{"compound": "wurtzite AlN with Zr on 12.5% of the cation sites and compensating vacancies on 4.17% of the cation sites", "system": "stress-free, one quasi-random Al40Zr6N48 cell", "method": "r2SCAN", "remark": "not checked against measurements", "unit-cell dimension a [angstrom]": 3.187, "c lattice parameter [angstrom]": 4.978}
{"compound": "indium-doped zinc blende Al0.75Sc0.25N, 12.5 at.% on the cation sublattice", "system": "stress-free, Al30Sc12In6N48 SQS supercell, one configuration", "method": "r2SCAN", "remark": "not checked against measurements", "unit-cell dimension a [angstrom]": 4.570}
{"compound": "h-BN-like Al0.75Sc0.25N with 12.5% Hf and 4.17% compensating vacancies on the cation sublattice, constrained to be planar", "system": "stress-free, Al28Sc12Hf6N48 SQS supercell, one configuration", "method": "r2SCAN", "remark": "not checked against measurements", "unit-cell dimension a [angstrom]": 3.457, "c lattice parameter [angstrom]": 4.357}
{"compound": "YHg3", "space_group": "P63/mmc", "measured": "a = 6.541, c = 4.87 Å (diffraction)", "method": "r2SCAN", "length of lattice vector a [angstrom]": 6.616, "unit-cell parameter c [angstrom]": 4.934}
{"compound": "cubic copper", "space_group": "Fm-3m", "system": "hydrostatic pressure fixed at 4 GPa", "measured": "Cu (fcc, Fm-3m) at ambient pressure: a = 3.61 Å (298 K)", "method": "RPBE", "length of lattice vector a [angstrom]": 3.636}
{"compound": "polar orthorhombic (Pca21) Hf0.5Zr0.5O2 with Gd on 6.25% of the cation sites and compensating vacancies on 1.56% of the O sites", "system": "(111) film at +1% biaxial strain, one quasi-random Hf15Zr15Gd2O63 cell", "method": "PBEsol", "remark": "not checked against measurements", "unit-cell dimension a [angstrom]": 5.276, "b-axis length [angstrom]": 5.075, "c lattice parameter [angstrom]": 5.108}
{"compound": "wurtzite GaN with Lu on 4.17% of the cation sites", "system": "stress-free, one quasi-random Ga46Lu2N48 cell", "method": "r2SCAN+rVV10", "remark": "not checked against measurements", "unit-cell dimension a [angstrom]": 3.198, "c lattice parameter [angstrom]": 5.194}
{"compound": "rutile modification of TiO2", "system": "25% of the full epitaxial strain for a SnO2 substrate applied to a (001) film, P42/mnm symmetry, ideal rutile axes ordered a ≤ b", "method": "LDA", "remark": "not checked against measurements", "length of lattice vector a [angstrom]": 4.595, "cell length b [angstrom]": 4.595, "unit cell parameter c [angstrom]": 2.902, "volume per f.u. [Å^3]": 30.63}
{"compound": "cubic PtIn2", "space_group": "Fm-3m", "measured": "a = 6.353 Å (diffraction)", "method": "r2SCAN", "length of lattice vector a [angstrom]": 6.405}
{"compound": "MnP-type PdGe", "space_group": "Pnma", "system": "axes b < a < c", "measured": "a = 5.782, b = 3.481, c = 6.259 Å (diffraction, on the paper's own axes)", "method": "r2SCAN", "length of lattice vector a [angstrom]": 5.768, "b-axis length [angstrom]": 3.562, "unit-cell parameter c [angstrom]": 6.280}
{"compound": "wurtzite ZnO with 4.17% uncompensated vacancies on the oxygen sublattice", "system": "Zn48O46 periodic cell, no epitaxial constraint, relaxed lattice", "method": "HSE06", "remark": "not checked against measurements", "unit-cell dimension a [angstrom]": 3.233, "c lattice parameter [angstrom]": 5.190}
{"compound": "halite-structured Al0.67Sc0.33N with a cation-site Ca occupancy of 12.5% and compensating nitrogen vacancies making up 4.17% of the N sublattice", "system": "stress-free, Al26Sc16Ca6N46 SQS supercell, one configuration", "method": "r2SCAN+rVV10", "remark": "not checked against measurements", "unit-cell dimension a [angstrom]": 4.349}
{"compound": "w-GaN:Sc with Sc at 33.3% of cation sites, located in every other (0001) cation plane", "system": "Ga32Sc16N48 periodic cell, no epitaxial constraint, relaxed lattice", "method": "HSE06", "unit-cell dimension a [angstrom]": 3.300, "c lattice parameter [angstrom]": 5.235}
{"compound": "Sr,W-codoped polar orthorhombic ZrO2 (Pca2₁) with 3.12% Sr and 3.12% W on the cation sites", "system": "stress-free, Zr30SrWO64 SQS supercell, one configuration", "method": "LDA", "remark": "not checked against measurements", "unit-cell dimension a [angstrom]": 5.222, "b-axis length [angstrom]": 5.029, "c lattice parameter [angstrom]": 5.046}
{"compound": "Gd-doped wurtzite Al0.75Sc0.25N with Gd on 12.5% of cation sites", "system": "stress-free, Al30Sc12Gd6N48 SQS supercell, one configuration", "method": "HSE06", "remark": "not checked against measurements", "unit-cell dimension a [angstrom]": 3.326, "c lattice parameter [angstrom]": 5.058}
{"compound": "h-BN-like Al0.67Sc0.33N with 6.25% Ge and 2.08% compensating vacancies on the cation sublattice, constrained to be planar", "system": "stress-free, Al28Sc16Ge3N48 SQS supercell, one configuration", "method": "LDA", "remark": "not checked against measurements", "unit-cell dimension a [angstrom]": 3.415, "c lattice parameter [angstrom]": 4.243}